Experimentally, NiSi (Pnma) has a highest zone-centre phonon of 398 cm⁻¹ (film, Raman scattering at room temperature). MnP-type NiSi [Pnma] (+3% biaxial strain in the (001) plane, other dimensions held) was studied in PBE (remark: without LO-TO splitting), where its top zone-centre optical mode equals 360 cm⁻¹.

Pt7Ge2Si2 [P3m1] was studied in WC, where its N(E) within ~0.4 eV of EF equals 0.260 states/eV per atom.

Within PET-OMat-S (machine-learned potential), In3Mg3Y2 [P-6m2] (remark: without LO-TO splitting) is found to have a top zone-centre optical mode of 245 cm⁻¹.

Within PBE, ClI2Na3 [P-3m1] is found to have an electron band mass of 0.33 m0.

AlCTaZr [P3m1] was studied in PBE, where its crystallographic density Dx equals 8.182 g/cm3, its avg. NN distance rNN equals 2.402 Å, its cell length a equals 3.194 Å and its lattice parameter c equals 28.59 Å.

Al3NiPt4 [P3m1] was studied in PBEsol, where its N(E) within ~0.2 eV of EF equals 0.552 states/eV per atom.

AlAs2B4N3 [Cm] (external pressure of 1 GPa) was studied in LDA, where its calculated minimum direct band gap equals 1.144 eV.

B3GaN3P [Pmm2] (external pressure of 8 GPa) was studied in rev-vdW-DF2, where its longest P bond length in the first coordination shell equals 1.875 Å and its ΔV/V equals -14.06 %.

C2VW [Pmm2] was studied in r2SCAN, where its N(E) within ~0.2 eV of EF equals 0.716 states/eV per atom and its Fermi-surface average of vF equals 3.018 10⁵ m/s.

Experiment gives GaN (P63mc) a volume of 11.52 Å³/atom (diffraction). Within SCAN, gallium nitride is found to have a volume of 11.7 A^3/atom.

Within revTPSS, Ni3Pt [P2/m] is found to have a volume of 11.9 A^3/atom.

Experimentally, Na (Im-3m) has a volume of 39.49 Å³/atom (293 K, diffraction). Within MACE-MPA-0 (machine-learned potential), sodium [Im-3m] is found to have a volume of 36.6 A^3/atom.

ordered W0.5Mo0.5O3 [P2_1] was studied in r2SCAN (remark: doubtful), where its electron band mass equals 0.62 m0.

Within PBE, HfO6RuSr2 [I4/m] (under uniaxial strain of +1.2% in the [110] direction) is found to have a N(E) within ~0.2 eV of EF of 0.283 states/eV per atom, a spin polarisation in the vicinity of the Fermi level of -98.58 %, a highest spin magnetic moment among all atomic sites of 1.402 μ_B, an E_strained − E_unstrained of 1.478 meV per atom and a uniaxial stress (+ tensile, − compressive) of 3.204 GPa.

Within PBEsol, a sheet of hafnium diselenide is found to have a mean in-plane stiffness (2D Young's modulus) of 69.67 N/m.

In experiments on Sn (β (white), I41/amd), the density is 7.31 g/cm³ (293 K). Within r2SCAN, BC8 tin is found to have a crystallographic density Dx of 6.117 g/cm3, an avg. NN distance rNN of 2.840 Å, a cell length a of 8.019 Å and a shortest Sn–X distance (X any atom) of 2.840 Å.

Within PBE, H4Li2Pd [I4/mmm] ((001)-plane biaxial strain: +1.5%) is found to have a static dielectric constant of 10.3.

Experimentally, SbInNi2O6 (R3) has an ordered moment of 1.89 μB (trigonal corundum-related Ni3TeO6 type, for Ni, 1.7 K, neutron powder diffraction). SbInNi2O6 [R3] was studied in PBE+D2, where its highest spin magnetic moment among all atomic sites equals 1.413 μ_B.

A sheet of ordered ZrS1.5Se0.5 was studied in HSE06, where its calculated E_gap equals 1.79 eV.

B4Co3Ni5 [Amm2] (external pressure of 2 GPa) was studied in PBE, where its cell length a equals 4.223 Å, its cell parameter along the b axis equals 7.014 Å, its lattice parameter c equals 7.021 Å, its crystallographic density Dx equals 8.201 g/cm3, its avg. NN distance rNN equals 2.070 Å and its minimum first-shell coordination distance d_min of Ni equals 2.109 Å.

ordered Hg0.5Zn0.5S0.5Te0.5 [P3m1] was studied in PET-OMat-S (machine-learned potential), where its lowest zone-centre optic mode frequency (negative when imaginary) equals 20.59 cm⁻¹.

As measured, unstrained ThO2 (Fm-3m) has a band gap of 5.75 eV. Within PBEsol, fluorite thorium dioxide ((001)-plane biaxial strain: -2%) is found to have a calculated E_gap of 4.41 eV.

Cu4AuAgSn4 [Pm] (on the lattice of Pd4AuAgSn4) was studied in r2SCAN, where its calculated E_gap equals 0.00 eV.

Within r2SCAN, ScYAlN3 [P3m1] is found to have a calculated E_gap of 0.78 eV.

Within SevenNet-0 (machine-learned potential), ordered Ga0.5In0.5As0.5Sb0.5 [R3m] (under uniaxial strain of +1.5% in the [0001] direction) is found to have an E_strained − E_unstrained of 1.150 meV per atom and a uniaxial stress (+ tensile, − compressive) of 0.831 GPa.

Within PBEsol, MnCoF4 [Cmmm] is found to have a crystallographic density Dx of 4.365 g/cm3, an avg. NN distance rNN of 2.029 Å, a cell length a of 6.707 Å, a cell parameter along the b axis of 6.707 Å, a lattice parameter c of 3.211 Å and a ⟨d⟩ from the Co site to its 6 NNs of 2.038 Å.

Within PBE, Ga4Se3S [P3m1] (remark: doubtful: it includes the strain energy of another functional's geometry) is found to have an E_f of -0.59 eV atom⁻¹.

Within PBEsol, Cl6K3P [Fm-3m] is found to have a volume of 29.4 A^3/atom.

Hf2In2O7 [C2/m] (external pressure of 6 GPa) was studied in PBEsol, where its volume equals 12.0 A^3/atom.

Within PBE, FeB-type titanium monosilicide [Pnma] (under uniaxial strain of +3% in the [010] direction) is found to have a N(E) within ~0.2 eV of EF of 0.309 states/eV per atom, an E_strained − E_unstrained of 8.418 meV per atom and a uniaxial stress (+ tensile, − compressive) of 6.016 GPa.

A sheet of tantalum diselenide (ε_biax = +2.4% in plane) was studied in PBE+SOC, where its N(E) within ~0.2 eV of EF equals 0.773 states/eV per atom.

Nb2P3Ta [Amm2] was studied in PBE, where its N(E) within ~0.2 eV of EF equals 0.207 states/eV per atom.